Task: estimate the LDA result for BeCdSn2P4 (space group I-4).
Answer: mean atomic volume 21.5 Å³ per atom

Q: What does r2SCAN+rVV10+SOC give for Ca₂La₂Ir₃RuSn₄ (space group Fmm2, No. 42)?
A: The mean atomic volume is 23.8 Å³ per atom.

Q: What does r²SCAN give for ordered Mg₀.₅Zn₀.₅S₀.₅Se₀.₅ (space group P6₃mc, No. 186) (under 4 GPa)?
A: The mean atomic volume is 21.5 Å³ per atom.

Q: What does r²SCAN give for LiCdSeCl (space group R3m, No. 160)?
A: The mean atomic volume is 26.0 Å³ per atom.

Task: estimate the EAM (force field) result for CoFe (space group R3̄m, No. 166).
Answer: mean atomic volume 11.4 Å³ per atom
In experiments on CoFe (Pm-3m), the volume is 11.66 Å³/atom (diffraction).

Task: estimate the r²SCAN result for Sn₂Ge₅C (space group Cmm2, No. 35).
Answer: mean atomic volume 22.4 Å³ per atom

Q: What does LDA give for RhCu₂Al (space group I4/mmm, No. 139)?
A: The mean atomic volume is 12.2 Å³ per atom.

Q: What does LDA give for Re₂N (space group P6₃/mmc, No. 194)?
A: The mean atomic volume is 11.2 Å³ per atom.

Q: What does TM give for Zr₃MoRu₂ (space group P4/mmm, No. 123)?
A: The mean atomic volume is 17.6 Å³ per atom.

Q: What does PET-OMat-S (machine-learned potential) give for ordered Ga₀.₅Al₀.₅N (space group R3m, No. 160) (+1% (0001) biaxial strain)?
A: The mean atomic volume is 11.4 Å³ per atom.

Q: What does WC give for BeZn3Te4 (space group I-42m)?
A: The mean atomic volume is 26.2 Å³ per atom.

Task: estimate the PET-OMat-S (machine-learned potential) result for Mn₃Pt (space group Pm3̄m, No. 221).
Answer: mean atomic volume 13.1 Å³ per atom

Q: What does r²SCAN give for Cu₅Ag (space group P6̄m2, No. 187)?
A: The mean atomic volume is 12.6 Å³ per atom.

Q: What does BKS (force field) give for beta-cristobalite silicon dioxide (space group I4̄2d, No. 122) (remark: doubtful)?
A: The mean atomic volume is 16.9 Å³ per atom.
Experiment gives SiO2 (P3221) a volume of 12.56 Å³/atom (diffraction).

Task: estimate the GGA-PBEsol result for Hf₄RhAg (space group P4/mmm, No. 123).
Answer: mean atomic volume 19.1 Å³ per atom

Q: What does GGA-PBEsol give for TiCo₄Cu₃ (space group I4/mmm, No. 139)?
A: The mean atomic volume is 11.2 Å³ per atom.

Task: estimate the LAK result for MgNbRuNi (space group F4̄3m, No. 216).
Answer: mean atomic volume 15.1 Å³ per atom

Q: What does MACE-MPA-0 (machine-learned potential) give for A15 V₃Al (uniaxially strained by +1.5% along [110])?
A: The mean atomic volume is 13.9 Å³ per atom.

Q: What does rVV10 give for AgNCO (space group Cmcm) (remark: doubtful: it relaxed to a cell whose proportions differ from the given one's by over 8%)?
A: The mean atomic volume is 15.3 Å³ per atom.

Q: What does r²SCAN give for KAgZn3O4 (space group Cm) (+2.4% biaxial strain in the (010) plane)?
A: The mean atomic volume is 13.8 Å³ per atom.

Q: What does PET-OMat-S (machine-learned potential) give for Mg₂CdHgZn₂Te₆ (space group P2, No. 3) (-1.2% (001) biaxial strain)?
A: The mean atomic volume is 29.4 Å³ per atom.

Q: What does GGA-PBEsol give for GaB4P4Sb (space group I-4)?
A: The mean atomic volume is 14.1 Å³ per atom.

Q: What does r2SCAN+D3(BJ)-ATM give for AuInSb₂ (space group P4mm, No. 99)?
A: The mean atomic volume is 23.8 Å³ per atom.

Q: What does GGA-PBEsol give for InHCl (space group I4/mmm, No. 139) (under 6 GPa) (remark: doubtful: two programs disagree under PBEsol)?
A: The mean atomic volume is 17.8 Å³ per atom.